| Compound | Symmetry | Case | Method | Remark | Result | experiment |
|---|---|---|---|---|---|---|
| trigonal AcCuO6Se | No. 149 | - | mBEEF | - | formation energy -1.67 eV per atom | - |
| rhombohedral BN4SbSi | No. 146 | - | r2SCAN+rVV10 | - | mean electron effective mass 0.61 electron masses | - |
| HfGeO4 | Pmmm | - | r2SCAN | - | bulk modulus 232 GPa | HfGeO4 (I41/a): bulk modulus 242 GPa |
| tetragonal Cu4Ge2Zn | No. 123 | - | PET-OMat-S (machine-learned potential) | - | bulk modulus 99 GPa | - |
| chalcopyrite CdSiAs2 | I-42d | - | r2SCAN | - | elastic constant C44 47.81 GPa; Poisson's ratio (Hill average) 0.284; longitudinal speed of sound in a polycrystal 4.788 km/s; transverse speed of sound in a polycrystal 2.632 km/s; elastic Debye temperature 302.9 K | - |
| Sr3Sc4O9 | R-3m | - | TM | - | volume 13.9 Å³ per atom | - |
| monoclinic CdO5SiSn | No. 15 | ε = -2.4% along [001], all other strain components zero | HSEsol | - | calculated band gap 4.21 eV | - |
| tetragonal OPb4Sb2 | No. 139 | - | WC | - | density of states within about 0.2 eV of the Fermi level 0.127 states/eV per atom | - |
| La3CuGa2 | P4/mmm | - | PET-OMat-S (machine-learned potential) | - | volume 26.0 Å³ per atom | - |
| α-Ti | P63/mmc | -2% uniaxial strain along [0001] | spline MEAM (force field) | - | volume 17.2 Å³ per atom | unstrained Ti (P63/mmc): volume 17.66 Å³/atom (diffraction) |
| YHf2N3 | P-3m1 | +2% uniaxial strain along [0001], other dimensions held | WC | - | density of states within about 0.2 eV of the Fermi level 0.264 states/eV per atom | - |
| cubic Cd3HgSe4 | No. 215 | - | GAM | doubtful: the gap is so narrow that the bands may be crossed or inverted | calculated band gap 0.11 eV | - |
| NbRuSi | P-6m2 | - | r2SCAN | - | lattice constant a 4.192 Å; lattice constant c 2.912 Å; density 8.322 g/cm³; mean distance to the nearest neighbour 2.555 Å; shortest distance from Ru to its first shell of neighbours 2.420 Å; longest distance from Ru to its first shell of neighbours 2.420 Å | - |
| tetragonal CaRh2Sc | No. 123 | - | PBEsol | - | resistivity times mean free path, ρλ (along c) 13.66 10⁻¹⁶ Ω m²; Poisson's ratio (Hill average) 0.316; longitudinal speed of sound in a polycrystal 4.859 km/s; transverse speed of sound in a polycrystal 2.519 km/s; elastic Debye temperature 322.9 K | - |
| tetragonal Ir5Ni | No. 123 | - | RPA@r2SCAN | doubtful: it includes the strain energy of another functional's geometry | formation energy 0.00 eV per atom | - |
| orthorhombic BaGe6Pt2Sr | No. 38 | - | HISS | - | density of states within about 0.2 eV of the Fermi level 0.282 states/eV per atom | - |
| TiPtSSe3 | P3m1 | - | BEEF-vdW | doubtful: it relaxed to a cell whose proportions differ from the given one's by over 8% | volume 23.7 Å³ per atom | - |
| cubic CoCrSiTi | No. 216 | - | r2SCAN | - | calculated band gap 0.00 eV | - |
| cubic AlGeNi | No. 216 | pressure: 8 GPa | N12 | - | volume 13.5 Å³ per atom | - |
| tetragonal AlCaN3Sr2 | No. 123 | - | PBEsol | - | calculated band gap 0.00 eV | - |
| tetragonal HfScSnZn | No. 99 | - | r2SCAN+rVV10 | - | density of states within about 0.2 eV of the Fermi level 0.936 states/eV per atom; mean Fermi velocity 2.711 10⁵ m/s | - |
| trigonal C5GeSi4 | No. 156 | - | PBEsol | - | volume 10.6 Å³ per atom | - |
| In3AlS6 | Cm | at 2 GPa | PET-OMat-S+D3(BJ) (machine-learned potential) | without LO-TO splitting | highest zone-center phonon frequency 540 cm⁻¹ | - |
| MgBe4SSe4 | I-4m2 | - | EV93 | - | mean electron effective mass 0.43 electron masses | - |